Highest zone-center phonon (calculated without LO-TO splitting): calculated and measured

### 2H-MoS2 (P63/mmc)
| source | value | notes |
|---|---|---|
| r²SCAN+rVV10 | 475 cm⁻¹ | calculated |
| lab | 470 cm⁻¹ | 300 K, infrared reflectivity |

### bixbyite Lu2O3
| source | value | notes |
|---|---|---|
| r²SCANh | 621 cm⁻¹ | calculated |
| r²SCAN+D3(BJ) | 621 cm⁻¹ | calculated |
| PET-MAD-S 1.6 (machine-learned potential) | 593.7 cm⁻¹ | calculated |
| GGA-PBEsol | 603.1 cm⁻¹ | calculated |
| r2SCAN meta-GGA | 615 cm⁻¹ | calculated |
| lab | 612 cm⁻¹ | Raman |

### cubic CdIn2S4
| source | value | notes |
|---|---|---|
| GGA-PBEsol | 350.9 cm⁻¹ | calculated |
| r2SCAN meta-GGA | 358 cm⁻¹ | calculated |
| GGA-PBE | 335.3 cm⁻¹ | calculated |
| lab | 374 cm⁻¹ | spinel, 76 K, A1g, Raman |
| lab | 366 cm⁻¹ | spinel, single crystal, Raman, A1g mode |

### Mn3O4 (I41/amd)
| source | value | notes |
|---|---|---|
| SCAN | 640 cm⁻¹ | calculated |
| DFT-LDA | 630 cm⁻¹ | calculated |
| PBE0 | 677 cm⁻¹ | calculated |
| PBEsol, harmonic, on the crystal relaxed again in that | 608 cm⁻¹ | calculated |
| HSE06 hybrid DFT | 675 cm⁻¹ | calculated |
| vdW-DF-cx | 594 cm⁻¹ | calculated |
| GGA-PBE | 584 cm⁻¹ | calculated |
| r²SCAN+D4 | 631 cm⁻¹ | calculated |
| lab | 660 cm⁻¹ | tetragonal spinel, single crystal, 300 K, Raman scattering |

### CsNiCl3 (P63/mmc)
| source | value | notes |
|---|---|---|
| r²SCAN+U+rVV10 | 284 cm⁻¹ | calculated |
| lab | 258.1 cm⁻¹ | powder, Raman at room temperature |

### RbAl(NH2)4 (P4/n)
| source | value | notes |
|---|---|---|
| r²SCAN+rVV10 | 3552 cm⁻¹ | calculated |
| lab | 3400 cm⁻¹ | infrared spectroscopy |

### portlandite (Ca(OH)2)
| source | value | notes |
|---|---|---|
| PBE0 | 3874 cm⁻¹ | calculated |
| GGA-PBEsol | 3660 cm⁻¹ | calculated |
| PET-OMAD, harmonic, on a structure that the potential relaxed and DFT didn't | 3665 cm⁻¹ | calculated |
| BLYP | 3694 cm⁻¹ | calculated |
| HSE06 hybrid DFT | 3875 cm⁻¹ | calculated |
| LAK | 3807 cm⁻¹ | calculated |
| AM05 | 3669 cm⁻¹ | calculated |
| r²SCAN+rVV10 | 3790 cm⁻¹ | calculated |
| lab | 3637 cm⁻¹ | portlandite, powder, FTIR |
| lab | 3645 cm⁻¹ | brucite type, powder, infrared spectroscopy |
| lab | 3640 cm⁻¹ | portlandite, powder, FTIR transmittance in KBr pellet |

### CsAuC2 (P4/mmm)
| source | value | notes |
|---|---|---|
| GGA-PBEsol | 1993 cm⁻¹ | calculated |
| r2SCAN meta-GGA | 2020 cm⁻¹ | calculated |
| HSE06 hybrid DFT | 2063 cm⁻¹ | calculated |
| rev-vdW-DF2 | 1968 cm⁻¹ | calculated |
| B3LYP+SOC | 2053 cm⁻¹ | calculated |
| PET-OMat-S (machine-learned potential) | 1959 cm⁻¹ | calculated |
| DFT-LDA | 2030 cm⁻¹ | calculated |
| lab | 1993 cm⁻¹ | powder, Raman |